Na2Ta4O11 (space group R-3c)
functional: r²SCANh
enthalpy of formation: -3.01 eV atom⁻¹

ZnS2 (space group Pa-3)
functional: MS2
enthalpy of formation: -0.40 eV atom⁻¹

MoOCl$_2$ (molybdenum oxydichloride) (space group #12)
functional: PBE+U
enthalpy of formation: -1.46 eV atom⁻¹
observed: formation enthalpy = -126 kcal/mol (298 K)

C1b NiMnSb
functional: r²SCAN+D4
enthalpy of formation: -0.39 eV atom⁻¹

paramelaconite (Cu$_4$O$_3$)
functional: revTPSS
enthalpy of formation: -0.39 eV atom⁻¹

ZrSiS (space group P4/nmm)
functional: revPBE+D3
enthalpy of formation: -1.44 eV atom⁻¹

skutterudite rhodium triantimonide
functional: r²SCAN, corrected for spin-orbit coupling
enthalpy of formation: -0.44 eV atom⁻¹
observed: formation enthalpy = -135.2 kJ/mol (powder, high-temperature direct synthesis calorimetry)

BeAl$_2$O$_4$ (beryllium aluminum oxide) (space group #62)
functional: PET-MAD (a learned potential that was trained on r²SCAN), at its own relaxed structure and not DFT's
enthalpy of formation: -3.24 eV atom⁻¹
observed: formation enthalpy = -2301 kJ/mol (298 K, Kubaschewski's thermochemical tables)

orthorhombic CaZrO3 (space group Pnma)
functional: revPBE+D3
enthalpy of formation: -3.31 eV atom⁻¹
observed: formation enthalpy = -1767 kJ/mol (298 K, Kubaschewski's thermochemical tables)

TaCl$_3$ (tantalum trichloride) (space group #12)
functional: HSE06+D3
enthalpy of formation: -1.36 eV atom⁻¹
observed: TaCl3 (phase not stated): formation enthalpy = -553.5 kJ/mol (298 K)

AlZrNi$_2$ (space group #225)
functional: PET-OMATPES (a learned potential that was trained on r²SCAN), at its own relaxed structure and not DFT's
enthalpy of formation: -0.61 eV atom⁻¹

pyrochlore yttrium dititanate
functional: optB86b-vdW
enthalpy of formation: -3.56 eV atom⁻¹
observed: formation enthalpy = -3874 kJ/mol (298 K)

CrB-type yttrium monosilicide
functional: HSEsol
enthalpy of formation: -0.96 eV atom⁻¹
observed: formation enthalpy = -135 kJ/mol, or -0.698 eV/atom (298 K)

orthorhombic heptachromium tricarbide
functional: DFT-r2SCAN
enthalpy of formation: 0.08 eV atom⁻¹
observed: formation enthalpy = -0.1546 eV/atom (298 K, adiabatic oxygen combustion calorimetry)

Sn$_3$CdCs$_2$Se$_8$ (space group #19)
functional: vdW-DF3-opt2
enthalpy of formation: -0.64 eV atom⁻¹

InCsCl$_3$ (space group #87)
functional: PBE+D3
enthalpy of formation: -1.61 eV atom⁻¹

Ba2YCu4O8 (space group Cmmm)
functional: HSEsol
enthalpy of formation: -1.79 eV atom⁻¹

rhombohedral potassium iodate
functional: DFT-PBE
enthalpy of formation: -0.92 eV atom⁻¹
observed: KIO3 (monoclinic): formation enthalpy = -500 kJ/mol

Ca$_2$Fe$_2$O$_5$ (dicalcium ferrite) (space group #62)
functional: PBE+D3
enthalpy of formation: -2.15 eV atom⁻¹
observed: formation enthalpy = -2130.1 kJ/mol, or -2.453 eV/atom (298 K)

zinc-blende GaAs (space group F-43m)
functional: r²SCANh
enthalpy of formation: -0.48 eV atom⁻¹
observed: formation enthalpy = -71 kJ/mol (298 K)

Ni$_3$TeO$_6$ (nickel orthotellurate) (space group #146)
functional: RPBE
enthalpy of formation: -0.65 eV atom⁻¹
observed: formation enthalpy = -1265 kJ/mol (powder, 298 K, transpiration vapour pressure)

rock-salt magnesium sulphide
functional: BEEF-vdW
enthalpy of formation: -1.48 eV atom⁻¹
observed: formation enthalpy = -84.39 kcal/mol (298 K)

chalcopyrite silver gallium telluride
functional: optB88-vdW
enthalpy of formation: -0.24 eV atom⁻¹
observed: formation enthalpy = -140.2 kJ/mol

Ti$_5$Si$_3$ (pentatitanium trisilicide) (space group #193)
functional: vdW-DF3-opt2
enthalpy of formation: -0.77 eV atom⁻¹
observed: formation enthalpy = -579.5 kJ/mol (hexagonal, 298 K)